First-principles data

crystal & symmetry & system & method & remark & result & lab value \\
\hline
Mg2Cd3SeTe4 & R3m & (10-10) plane strained biaxially by +1.6% & HSE06 & - & lattice constant c 56.47 Å; density 4.782 g/cm³; mean distance to the nearest neighbour 2.763 Å; shortest distance from Cd to its first shell of neighbours 2.737 Å; longest distance from Cd to its first shell of neighbours 2.862 Å; strain normal to the (10-10) plane -1.514 % & - \\
PtCoNi2Si2 & P4mm & on the lattice of PtPdNi2Si2 & MVS & - & magnetic moment 0.13 μB/atom & - \\
BeCd3Se2Te2 & Cmm2 & - & r2SCAN & - & formation energy -0.62 eV/atom & - \\
RbCs2NbO4 & I-42m & - & r2SCAN & - & lowest optical phonon at the zone centre (negative if imaginary) 32.19 cm⁻¹; mean electronic relative permittivity 2.656; long-wavelength refractive index (mean over directions) 1.630; birefringence (extraordinary less ordinary index) 0.037 & - \\
CsSrCO3F & P-6m2 & - & r2SCAN & - & calculated band gap 4.89 eV & - \\
InGaP2 & P3m1 & under 0.5 GPa pressure & SevenNet-0+D3(BJ) (machine-learned potential) & - & volume 22.6 Å³/atom & - \\
PbCdS2 & R-3m & - & AFQMC & - & cohesive energy 3.310 eV/atom & - \\
PdAuAg & I4mm & - & EAM (force field) & - & lowest optical phonon at the zone centre (negative if imaginary) 86.53 cm⁻¹ & - \\
Hg2ZnTe3 & Imm2 & - & r²SCAN+SOC & - & calculated band gap 0.00 eV & - \\
Pb3Zn2SeTe4 & R3m & - & PBEsol & - & formation energy -0.29 eV/atom & - \\
InB3P2As2 & Cm & - & GFN1-xTB (tight binding) & - & volume 15.5 Å³/atom & - \\
MoCoAl2 & P4/mmm & - & HISS & not the ground state; doubtful & volume 13.1 Å³/atom & - \\
Ca2PbBr6 & C2/m & - & r²SCAN+rVV10 & doubtful: it includes the strain energy of another functional's geometry & formation energy -2.08 eV/atom & - \\
PbGe2Si3N8 & R-3m & - & ωB97X & - & calculated band gap 6.84 eV & - \\
NaBZrO4 & I-4 & - & r2SCAN & - & formation energy -2.81 eV/atom & - \\
Ta5Pt & Cmmm & - & PET-MAD-S 1.6 (machine-learned potential) & - & volume 17.4 Å³/atom & - \\
kesterite CZTS & - & (001) plane strained biaxially by +3.6% & vdW-DF3-opt1 & - & volume 20.1 Å³/atom & unstrained Cu2ZnSnS4 (I-4): volume = 20.02 Å³/atom (293 K, diffraction) \\
MgLaPd2Si & I-4m2 & on the lattice of MgLaPd2Ga & r2SCAN & - & resistivity times mean free path, ρλ (along c) 22.27 10⁻¹⁶ Ω m² & - \\
Hf2GaB6 & P6/mmm & - & TM & - & density of states within about 0.2 eV of the Fermi level 0.184 states/eV per atom & - \\
anti-rutile dititanium nitride & - & - & r2SCAN & - & density of states within about 0.4 eV of the Fermi level 0.468 states/eV per atom; highest zone-centre vibration of the computed cell 642.2 cm⁻¹ & - \\
Zr2NbVW2 & C2/m & - & HSE06 & - & calculated band gap 0.00 eV & - \\
HfRhPt & P63/mmc & - & PBEsol & - & volume 16.0 Å³/atom & - \\
NbCo2Cu & Fm-3m & - & HSE06 & - & density of states within about 0.2 eV of the Fermi level 0.162 states/eV per atom; mean Fermi velocity 3.861 10⁵ m/s & - \\
cubic cesium hafnium bromide & - & - & HSE06 & - & density 4.431 g/cm³; mean distance to the nearest neighbour 2.912 Å; lattice constant a 11.15 Å; mean distance from the Br site to its first shell of neighbours 2.617 Å & a = 10.91 Å (K2PtCl6 type) \\
Rh3Zn2Sb & P-3m1 & - & PBEsol & - & formation energy -0.44 eV/atom & - \\
MgRh2NiC & P4/mmm & - & HISS & - & density of states within about 0.2 eV of the Fermi level 0.073 states/eV per atom; shear modulus (Hill average) 107.4 GPa; Young's modulus (Hill average) 278.0 GPa; elastic constant C11 420.9 GPa; elastic constant C12 168.4 GPa; elastic constant C13 127.9 GPa & - \\
NaCu2PSe2S2 & Fmm2 & - & r2SCAN & - & calculated band gap 1.63 eV & - \\
Au3Al & R-3m & - & PBEsol & - & resistivity at 300 K 10.8 μΩ cm & - \\
TiV2Ru & F-43m & - & PBEsol & - & formation energy -0.29 eV/atom & - \\
Mo3Al5 & Cmmm & - & r2SCAN & - & formation energy -0.19 eV/atom & - \\
InGa3Al2N6 & Pmm2 & - & PET-OMAD-S+D3(BJ) (machine-learned potential) & - & lowest optical phonon at the zone centre (negative if imaginary) 88.19 cm⁻¹; mean lattice thermal conductivity at 300 K 54.56 W/(m K); mean lattice thermal conductivity at 300 K with a single isotope of each element 56.92 W/(m K) & - \\
Na2Be2PAs & P-6m2 & - & N12 & - & formation energy -0.29 eV/atom & - \\